Computed values

Q: What does PBEsol give for GaAlP2 (space group P-4m2) (+3% uniaxial strain along [100]) (remark: without LO-TO splitting)?
A: The top zone-centre optical mode is 433 cm-1.

Q: What does r2SCAN give for La2RuAlO6 (space group P4/mmm)?
A: The total magnetic moment per atom is 0.10 Bohr magnetons per atom.

Task: estimate the Tersoff (force field) result for GeSi2 (space group I-4m2) (+0.5% (001) biaxial strain) (remark: without LO-TO splitting).
Answer: top zone-centre optical mode 510 cm-1

Task: estimate the vdW-DF-cx result for Mg4CdHgAs4 (space group Pm).
Answer: V/N 22.0 Å³ per atom

Task: estimate the r2SCAN result for TaAl (space group Cmmm).
Answer: bulk modulus B0 168 GPa

Task: estimate the vdW-DF-cx result for ordered Sn0.5Ge0.5S (space group Cmc2_1).
Answer: E_form -0.59 eV per atom

Task: estimate the rVV10 result for FeCo2 (space group P-3m1).
Answer: total magnetic moment per atom 1.91 Bohr magnetons per atom

Q: What does r²SCAN+rVV10 give for InCrBr3 (space group P2_1/c) (-0.5% (001) biaxial strain)?
A: The maximum atom-resolved spin moment is 3.784 μ_B.

Q: What does PBEsol give for KBSi2O6 (space group P2_12_12_1) (at 3 GPa)?
A: The computed E_gap is 5.63 eV.

Task: estimate the PBE result for ZrNbN2 (space group R-3m).
Answer: V/N 11.4 Å³ per atom

Q: What does r2SCAN give for Tl3AsSe3 (space group R3m)?
A: The ρ is 7.290 g/cm³, the average nearest-neighbour interatomic distance is 2.733 Å, the lattice constant a is 10.07 Å, the lattice parameter c is 7.192 Å and the mean first-shell distance ⟨R⟩ for the Se site is 2.402 Å.
Experimentally, Tl3AsSe3 (R3m) has a density of 7.83 g/cm³ and a = 9.87, c = 7.094 Å (single crystal).

Task: estimate the PBE0@PBE result for 14H-SiC (+0.8% (0001) biaxial strain).
Answer: computed E_gap 3.30 eV
As measured, unstrained SiC (α, P63mc) has a band gap of 3.03 eV (0 K, indirect).

Q: What does HSEsol give for Li2FeTe2 (space group P-4m2) (+1% biaxial strain in the (001) plane) (remark: not the ground state)?
A: The total magnetic moment per atom is 0.80 Bohr magnetons per atom.

Q: What does PBEsol give for shandite-type Ni3Sn2S2 (space group R-3m) (-0.5% biaxial strain in the (10-10) plane)?
A: The V/N is 15.7 Å³ per atom.
When unstrained Ni3Sn2S2 (R-3m) is measured, the volume is 16.25 Å³/atom (diffraction).

Q: What does PBEsol give for Fe3Co2Pt (space group Cmmm)?
A: The electronic density of states near the Fermi level (within about 0.2 eV) is 1.020 states/eV per atom, the spin polarization near the Fermi level is -71.09 % and the maximum atom-resolved spin moment is 2.833 μ_B.

Q: What does MACE-MPA-0+D3(BJ) (machine-learned potential) give for Ba2SrTi3O9 (space group Cm) (-0.5% biaxial strain in the (001) plane)?
A: The V/N is 12.6 Å³ per atom.

Q: What does PBE give for BaRu2P2 (space group I4/mmm)?
A: The ρ0λ along c is 32.60 10⁻¹⁶ Ω m².

Task: estimate the PBEsol result for ordered BaZr0.5Ti0.5O3 (space group Fm-3m).
Answer: V/N 13.6 Å³ per atom

Q: What does PBE give for KSrCO3F (space group P-6m2)?
A: The lowest zone-centre optic mode frequency (negative when imaginary) is 67.86 cm-1, the mean electronic dielectric constant ε∞ is 2.309, the zero-frequency electronic refractive index (directional average) is 1.519 and the signed birefringence (nε − nω) is -0.118.
In the lab, it shows a size of the birefringence of 0.1049 (at 1064 nm, refractive indices measured at five wavelengths).

Task: estimate the rev-vdW-DF2 result for TiPtSe4 (space group P-3m1) (+2% (0001) biaxial strain).
Answer: lattice constant a 3.732 Å, lattice parameter c 10.91 Å, ρ 7.054 g/cm³, average nearest-neighbour interatomic distance 2.565 Å, shortest Se nearest-neighbour distance 2.525 Å and largest Se–ligand distance in the first coordination shell 2.604 Å

Task: estimate the r2SCAN result for MgSc2O4 (space group I4/mmm) (constrained to the MgY2O4 lattice).
Answer: average nearest-neighbour interatomic distance 1.947 Å and mean first-shell distance ⟨R⟩ for the Sc site 1.996 Å

Task: estimate the PBE result for HfTiNi2Si4 (space group Pm) (+1% uniaxial strain along [100]).
Answer: lattice constant a 5.978 Å, b-axis lattice constant 2.911 Å, lattice parameter c 6.642 Å, ρ 6.553 g/cm³, average nearest-neighbour interatomic distance 2.434 Å and shortest Hf nearest-neighbour distance 2.684 Å

Task: estimate the LDA result for 1T-SnSe2 (space group P-3m1) (+0.5% uniaxial strain along [1-100]).
Answer: lowest zone-centre optic mode frequency (negative when imaginary) 129.5 cm-1

Task: estimate the GW (G₀W₀@PBE) result for rock-salt NaBr (space group Fm-3m).
Answer: computed minimum vertical band gap 6.746 eV
When it is measured, the band gap is 7.1 eV.

Q: What does PBEsol give for TaWCo4 (space group P-6m2)?
A: The electronic density of states near the Fermi level (within about 0.4 eV) is 1.464 states/eV per atom.

Q: What does LDA give for MnCl2 (space group P-3m1) (remark: not the ground state)?
A: The total magnetic moment per atom is 1.67 Bohr magnetons per atom.

Task: estimate the PBEsol result for Mo2Ru2NiSi4 (space group P3m1).
Answer: electronic density of states near the Fermi level (within about 0.2 eV) 0.659 states/eV per atom

Q: What does PBEsol give for IrSi2 (space group Fm-3m) (-2.4% strain applied along the [001] axis)?
A: The lowest zone-centre optic mode frequency (negative when imaginary) is 268.0 cm-1.

Q: What does r2SCAN give for wurtzite CdSe (space group P6_3mc)?
A: The lowest zone-centre optic mode frequency (negative when imaginary) is 33.99 cm-1.

Task: estimate the PBEsol result for Cr3InN (space group Pm-3m).
Answer: ρ 8.150 g/cm³, average nearest-neighbour interatomic distance 2.096 Å, lattice constant a 3.872 Å and average nearest-neighbor distance at the 12-coordinate In site 2.738 Å

Q: What does SevenNet-0 (machine-learned potential) give for CoNb3S6 (space group P6_322) (-1.5% (0001) biaxial strain)?
A: The E(ε) − E(0) is 5.711 meV per atom and the direction-averaged in-plane stress σip (positive for tension) is -3.708 GPa.

Q: What does PBE give for a nanosheet of ordered W0.5Mo0.5O3 (strained +1.2% along both in-plane axes) (remark: doubtful)?
A: The work function Φ is 7.87 eV.